1. Rb2CN2 (C2/m): r2SCAN E_form -0.61 eV atom⁻¹
2. YLaSi2 (Amm2): PBEsol V/N 23.1 Å3/atom
3. Al4CaZn (F-43m): HSE06 (remark: doubtful: it includes the strain energy of another functional's geometry) E_form -0.02 eV atom⁻¹
4. L12 MnNi3, -2% [001] uniaxial strain: HSE06 V/N 11.5 Å3/atom; vs experimental value: unstrained MnNi3 (Pm-3m): volume = 11.60 Å³/atom (diffraction)
5. HLa2LiO3 (Immm): DD-PBE0+SOC calculated band gap E_g 3.47 eV
6. Cl4CsK2Rb (P2/m): PBEsol m_e* 0.42 mₑ
7. LaPtSi (I41md): MACE-MPA-0 (machine-learned potential) lowest optical phonon frequency at Γ (imaginary shown as negative) 59.27 cm^-1
8. Al2O4Sr (C2), -1.5% (010) biaxial strain: PBEsol calculated band gap E_g 4.25 eV; vs experimental value: unstrained Al2O4Sr (P21): band gap = 6.5 eV
9. Ag2AuSbSn2 (R-3m): PET-OMAD-S (machine-learned potential) (remark: without LO-TO splitting) maximum zone-center phonon frequency (no LO-TO splitting) 161 cm^-1
10. AlAsC2Zr4 (P-6m2): SG4 E_form -0.88 eV atom⁻¹
11. NZnZr2 (R-3m): mBEEF DOS within ~0.2 eV of E_F 0.492 states/eV per atom, average Fermi velocity 3.711 10⁵ m/s
12. AlGa3S6 (P1): HSE06 V/N 22.3 Å3/atom
13. rock-salt AsY (Fm-3m): HSE06 V/N 24.5 Å3/atom; vs experimental value: volume = 24.21 Å³/atom (diffraction)
14. NiPt2Ru3 (P4/mmm): HSE06 (remark: without LO-TO splitting) maximum zone-center phonon frequency (no LO-TO splitting) 265 cm^-1
15. GeLi2Te4Zn (I-4): r2SCAN harmonic average of the effective mass of holes over crystal directions 0.356 mₑ
16. AlPdTiZn (F-43m): PBEsol+DMFT long-time d-shell moment in the paramagnet (maximum over sites) 0.200 μB, maximum equal-time d-shell moment 1.680 μB, quasiparticle mass renormalisation 1.180
17. GeSn (Pmna), +2% strain along the [010] axis, no transverse cell relaxation: HSE06 strain energy per atom 3.449 meV per atom, axial stress under uniaxial loading (tensile positive) 1.930 GPa
18. Hf2ZnN (P63/mmc): HSE12s DOS within ~0.2 eV of E_F 0.293 states/eV per atom
19. Au5Sc (F-43m): r2SCAN bulk modulus B 139 GPa
20. MoNiPtW (Pmmm): HSEsol DOS within ~0.2 eV of E_F 0.567 states/eV per atom, average Fermi velocity 4.197 10⁵ m/s
21. AsSeTlZn (R3m): PET-OMat-S (machine-learned potential) second-order elastic constant C44 18.03 GPa, ν_VRH 0.299, aggregate compressional wave velocity V_P 3.376 km s⁻¹, v_t (polycrystal) 1.808 km s⁻¹, Debye characteristic temperature from elastic data 197.8 K
22. LaLu3O6 (Pmn21), +1% (100) biaxial strain: r2SCAN calculated band gap E_g 2.89 eV
23. AlB2-type VB2 (P6/mmm): r2SCAN phonon-limited in-plane resistivity ρ_ab at 300 K 9.192 μΩ-cm, phonon resistivity ρ_ph parallel to c at T = 300 K 6.430 μΩ-cm, electron-phonon coupling constant λ 0.314, electronic MFP λ_e (T = 300 K) 9.521 nm; vs experimental value: resistivity = 23 μΩ cm (AlB2 type), resistivity = 16 μΩ cm (AlB2 type, 293 K)
24. AgLiO4Sr2 (P4/mmm): AM05 E_form -1.92 eV atom⁻¹
25. HfO4Sr2 (Pbam): vdW-DF3-opt1 V/N 14.6 Å3/atom
26. NaSr2SbO (P4/mmm): vdW-DF-C09 V/N 24.0 Å3/atom
27. Hf3Te2 (I4/mmm), (001) in-plane biaxial strain of +1.5%, no out-of-plane cell relaxation: r2SCAN+D3(BJ) lowest optical phonon frequency at Γ (imaginary shown as negative) 57.07 cm^-1
28. Se3Sn2TeZn2 (Cm): r2SCAN V/N 29.8 Å3/atom
29. beta-AsBiO4, (110) in-plane biaxial strain of -1.5%, no out-of-plane cell relaxation: HSE06 calculated lowest direct bandgap 4.608 eV
30. Fe2MnNi (I4/mmm): PET-OMat-S (machine-learned potential) second-order elastic constant C44 120.3 GPa, ν_VRH 0.275, aggregate compressional wave velocity V_P 5.725 km s⁻¹, v_t (polycrystal) 3.191 km s⁻¹, Debye characteristic temperature from elastic data 471.0 K
31. CoNi4 (Immm): PBEsol net spin moment 0.84 μB/atom
32. InBi2O4Br (P4/mmm): PBEsol V/N 16.6 Å3/atom